Calculated properties

DFT (r2SCAN) predicts that CdBaSbF (P4/nmm, #129) (remark: doubtful) has a unit-cell edge length c of 9.787 Å. Experimentally, it has c = 9.74 Å (single crystal, 200 K, single-crystal diffraction).
hybrid DFT (HSE06) gives Ir_i (q = 0) in Sc-Ir compound Sc5Ir3 (P-1, #2) (32-atom supercell) a DOS within ~0.4 eV of EF of 0.444 states/eV per atom.